crystal & symmetry & case & measured & theory & remark & result \\
\hline
GaPbBi$_2$ & Fm$\bar{3}$m & constrained to the GaSnBi$_2$ lattice & - & DFT-PBEsol & - & calculated E$_g$ 0.00 eV \\
NaUO$_4$ & R$\bar{3}$m & biaxially strained by +3.6% in the (0001) plane & - & DFT-r2SCAN & - & lowest Γ-point phonon frequency excluding acoustic modes (imaginary reported as negative) 113.9 cm^-1 \\
MnPt$_5$Zn$_4$ & P4/mmm & - & - & DFT-PBEsol & - & electronic density of states near the Fermi level (within about 0.2 eV) 0.294 states/eV per atom; spin polarisation near the Fermi level -5.97 %; largest single-site spin moment (m$_{max}$) 3.720 μ_B; magnetocrystalline anisotropy energy (MAE, easy axis positive) 0.239 meV/atom; volumetric magnetocrystalline anisotropy K$_{mc}$ (positive for easy axis, negative for easy plane) 2.720 MJ/m³; orbital moment m$_{orb}$ of the most strongly magnetic element 0.047 μ_B \\
C6H6Cl6FeO9Ru2 & P-1 & - & volume = 16.04 Å³/atom (120 K, diffraction) & r²SCAN+rVV10 & - & V/N 15.4 Å³ per atom \\
Mg$_4$Zn$_2$STe$_5$ & P3m1 & constrained to the Mg$_4$Sn$_2$STe$_5$ lattice & - & DFT-PBEsol & - & electronic density of states near the Fermi level (within about 0.4 eV) 0.220 states/eV per atom \\
VFeNi$_2$ & P4/mmm & biaxially strained by -0.5% in the (001) plane & - & BEEF-vdW & doubtful & magnetic moment per atom 0.21 Bohr magnetons per atom \\
ClBr & P2$_1$/c & - & - & B3LYP & - & calculated E$_g$ (direct) 2.997 eV \\
ordered Zn$_{0.75}$Hg$_{0.25}$Se & Pmm2 & Pmm2-ordered & - & DFT-HSE06 & - & calculated E$_g$ 1.49 eV \\
ordered In$_{0.6}$Al$_{0.4}$P & C2/m & - & - & DFT-HSE06 & doubtful: it includes the strain energy of another functional's geometry & E$_{form}$ -0.12 eV atom⁻¹ \\
Pb$_2$CdTe$_3$ & I4/mmm & - & - & SevenNet-0 (machine-learned potential) & - & V/N 33.5 Å³ per atom \\
C10H8Br2Cl2N2Pd & P-1 & at 1 GPa & - & r²SCAN+D3(BJ) & - & longest H–neighbour distance in the first coordination sphere 1.080 angstrom; relative volume change -7.116 % \\
MnHfF$_6$ & Fm$\bar{3}$m & ↑↑↓↓ spin order & - & N12 & - & magnetic moment per atom 0.00 Bohr magnetons per atom \\